RhVMo2 (space group P4/mmm, no. 123) was studied in PBEsol, where its atomic volume equals 14.3 Å³/atom.

SnCa2Te3 (space group Immm, no. 71) was studied in HSEsol, where its calculated lowest direct bandgap equals 1.530 eV.

Within PBEsol, chalcopyrite ZnSiAs2 is found to have a highest zone-center phonon frequency of the computed cell of 389.5 cm⁻¹.

When YVO4 (tetragonal, I41/amd) is measured, the refractive index is 2.1 (single crystal, average index) and the size of the birefringence is 0.23 (single crystal, at 589 nm). scheelite-type YVO4 (space group I41/a) was studied in r²SCAN+D3(BJ), where its lowest zone-centre optic mode frequency (negative when imaginary) equals 153.6 cm⁻¹, its mean high-frequency relative permittivity equals 4.617, its directionally averaged long-wavelength refractive index equals 2.149 and its signed birefringence (nε − nω) equals -0.092.

Ga2AlBN4 (space group P-42m) was studied in PET-OMat-S (machine-learned potential), where its Voigt–Reuss–Hill shear modulus equals 139.2 GPa, its Young's modulus (Voigt–Reuss–Hill average) equals 341.7 GPa, its elastic stiffness coefficient c11 equals 347.6 GPa, its elastic stiffness coefficient c12 equals 140.0 GPa, its elastic stiffness coefficient c13 equals 148.3 GPa and its elastic stiffness coefficient c33 equals 315.6 GPa.

Within PBEsol, Ag3K3Sb2 (space group R-3m, no. 166) is found to have a bulk modulus K of 22 GPa.

Lu2Ni2Te (space group P-6m2) was studied in PET-OMat-S (machine-learned potential) (remark: without LO-TO splitting), where its maximum zone-center phonon frequency (no LO-TO splitting) equals 265 cm⁻¹.

In3CuLa4 (space group Pmm2, no. 25) was studied in MACE-MPA-0 (machine-learned potential), where its bulk modulus K equals 37 GPa.

When unstrained ZnGeP2 (I-42d) is measured, the highest zone-centre phonon is 399 cm⁻¹ (optical phonon spectroscopy). chalcopyrite-type ZnGeP2 ((001)-plane biaxial strain: -1.5%, cell clamped out of plane) was studied in r²SCAN (remark: without LO-TO splitting), where its maximum zone-center phonon frequency (no LO-TO splitting) equals 409 cm⁻¹.

Within r²SCAN, Zn2HgSbI3 (space group Pm) is found to have a lowest zone-centre optic mode frequency (negative when imaginary) of 18.39 cm⁻¹.

AsTe (space group I4/mmm, no. 139) was studied in PET-OMat-S (machine-learned potential), where its lowest zone-centre optic mode frequency (negative when imaginary) equals 60.71 cm⁻¹.

Within LDA, ZrPt7 (space group Fm-3m) is found to have an atomic volume of 15.3 Å³/atom.

BaMgCO3F2 (space group P63/m) was studied in PBEsol (remark: doubtful), where its hole effective mass (harmonic mean over directions) equals 5.230 mₑ.

RbCdSb (space group P63/mmc) was studied in MGGAC, where its conduction-band effective mass equals 0.10 mₑ.

Within PBEsol, GaB2N2P (space group I-4m2) is found to have a transverse wave speed cT in a polycrystalline solid of 6.131 km/s and a θD from elastic constants of 949.4 K.

Within MACE-MPA-0 (machine-learned potential), ordered W0.75Mo0.25 (space group Cmcm, no. 63) is found to have a ΔEf of 0.00 eV atom⁻¹.

Within LDA, AlGa2As3 (space group P3m1, no. 156) (2 GPa) is found to have a calculated lowest direct bandgap of 0.794 eV.

Within rVV10, CdSrAsI (space group R-3m, no. 166) (using the SrZnAsI cell parameters) is found to have a lowest zone-centre optic mode frequency (negative when imaginary) of 31.13 cm⁻¹.

Within PET-OMAD-S (machine-learned potential), Pd5Sn (space group C2) is found to have an atomic volume of 15.3 Å³/atom.

Within LDA, LaHBrI (space group R3m, no. 160) is found to have a hole effective mass (harmonic mean over directions) of 1.304 mₑ.

Within PBEsol, CoPtGeSi (space group Pmn2_1, no. 31) is found to have a ΔEf of -0.54 eV atom⁻¹.

Within PBEsol, SnHgAg2S3Se (space group Cm, no. 8) (ε_[010] = -1%, uniaxial) is found to have a total energy per atom referenced to zero strain of 0.316 meV/atom and a uniaxial normal stress (compression negative) of -0.413 GPa.

Within WC, Rh4CdMg3Ge2 (space group Cm, no. 8) (remark: doubtful: it includes the strain energy of another functional's geometry) is found to have a mixing energy relative to Mg2Rh2Ge and Cd2Rh2Ge in the Immm structure of -5.302 meV/atom.

Within HSE06, Pd2HfMg (space group Fm-3m, no. 225) is found to have a ΔEf of -0.82 eV atom⁻¹.

ZnAlGaSe3Te (space group P1) was studied in r²SCAN+D4, where its calculated lowest direct bandgap equals 2.180 eV.

GaPtLaAg2 (space group I4mm, no. 107) was studied in PET-MAD-S 1.6 (machine-learned potential), where its Voigt–Reuss–Hill shear modulus equals 28.84 GPa, its Young's modulus (Voigt–Reuss–Hill average) equals 78.50 GPa, its elastic stiffness coefficient c11 equals 122.4 GPa, its elastic stiffness coefficient c12 equals 85.42 GPa, its elastic stiffness coefficient c13 equals 75.57 GPa and its elastic stiffness coefficient c33 equals 129.2 GPa.

GaAl3Sc4O12 (space group P-1, no. 2) was studied in r²SCAN+rVV10, where its hole effective mass (harmonic mean over directions) equals 1.177 mₑ.

Within HSE06, CdHgZn2Se4 (space group P-42m) (+3% shear strain between [110] and [001]) is found to have a lowest zone-centre optic mode frequency (negative when imaginary) of 35.12 cm⁻¹.

Sn2Pb3MgSe6 (space group P3m1, no. 156) (under +5.4% shear between [11-20] and [1-100]) was studied in PBEsol (remark: without LO-TO splitting), where its maximum zone-center phonon frequency (no LO-TO splitting) equals 247 cm⁻¹.

InTi2N (space group R3m, no. 160) was studied in HSEsol (remark: doubtful: it includes the strain energy of another functional's geometry), where its total energy with respect to the P63/mmc structure equals 25.35 meV/atom.

Within r²SCANh+SOC, TiCs2Br5I (space group I4mm, no. 107) (ε_biax = -0.5% in the (110) plane) is found to have a calculated band gap of 1.84 eV.

Within PBEsol, Ni5AuSn6 (space group R-3) (at 4 GPa) is found to have a lowest zone-centre optic mode frequency (negative when imaginary) of 69.99 cm⁻¹.